Experimentally, CaSiO3 (C2/c) has a static permittivity of 6.82 (α, ceramic, at microwave frequency). Calculations on two-layer pseudowollastonite (monocalcium silicate) in C2/c, no. 15 with GGA-PBEsol yield an εs of 10.4. Calculations on cubic Ir2AlSi in Fm-3m, no. 225 with SevenNet-l3i5 (machine-learned potential) yield a heat of formation of -0.64 eV atom⁻¹. Calculations on monoclinic CaGeAs2O8 in C2/m, no. 12 with r2SCAN+D3(BJ) yield an electron band mass of 0.45 m0. Calculations on MgPd2Cd in Fm-3m with optB88-vdW (remark: doubtful: it includes the strain energy of another functional's geometry) yield a heat of formation of -0.56 eV atom⁻¹. Calculations on tetragonal Au3InSb2 in I4/mmm, no. 139 with r²SCAN yield a lowest zone-center optical phonon frequency (negative if imaginary) of 14.00 cm-1. With MACE-MPA-0 (machine-learned potential), we obtain for CaCdCu in P4/nmm a C44 of 23.17 GPa, a Hill-averaged Poisson ratio of 0.313, a vL (polycrystal) of 3.481 km s⁻¹, an isotropic aggregate VS of 1.817 km s⁻¹ and a Debye temperature derived from elastic moduli of 211.3 K. With PET-OMAD-S (machine-learned potential), we obtain for Hf2N2O in I4/mmm an average volume per atom of 17.0 Å³ per atom. With SevenNet-0 (machine-learned potential), we obtain for cubic Gd3ScO in Pm-3m, no. 221 (at a pressure of 4.5 GPa) (remark: not the ground state; without LO-TO splitting) a maximum zone-center phonon frequency (no LO-TO splitting) of 179 cm-1. Calculations on monoclinic Mg4STe3 in Cm, no. 8 (biaxially strained by +1% in the (001) plane) with r²SCAN (remark: without LO-TO splitting) yield a maximum zone-center phonon frequency (no LO-TO splitting) of 320 cm-1. Calculations on tetragonal ScRhZn2 in I4/mmm, no. 139 with r2SCAN-L yield a theoretical bandgap energy of 0.00 eV. With LDA, we obtain for tetragonal Hg2STe in P-4m2, no. 115 (biaxially strained by +1% in the (001) plane) an energy relative to the unstrained structure of 0.805 meV per atom and a mean in-plane normal stress in the tension-positive convention of 0.431 GPa. With HSE, we obtain for monoclinic Mg2Sb2S4BrCl in Cm, no. 8 a theoretical bandgap energy of 2.63 eV. Calculations on orthorhombic Ca6Ni2PdIn3 in Cmmm, no. 65 with PET-OMat-S (machine-learned potential) (remark: doubtful: it relaxed to a cell whose proportions differ from the given one's by over 8%) yield a B0 of 40 GPa. Experiment gives unstrained Si (Ia-3) a thermal conductivity of 20 W/(m K) (polycrystal, 300 K, measured total). Calculations on elemental silicon-III (biaxially strained by +0.5% in the (110) plane) with r²SCAN (remark: metallic, and in good metals electrons carry most of the heat; the lattice part leaves out scattering by electrons, so may be too high) yield a lowest zone-center optical phonon frequency (negative if imaginary) of 174.6 cm-1, a direction-averaged lattice contribution to the thermal conductivity at 300 K of 36.43 W/m·K and a κl,avg (300 K, no isotope scattering) of 37.68 W/m·K. Calculations on tetragonal MoRh2Al3 in P4/mmm, no. 123 with PET-OMAD-S (machine-learned potential) yield a C44 of 118.7 GPa and a Hill-averaged Poisson ratio of 0.304. Calculations on orthorhombic calcium dioxide in Immm, no. 71 with optB88-vdW yield a lowest zone-center optical phonon frequency (negative if imaginary) of 221.5 cm-1.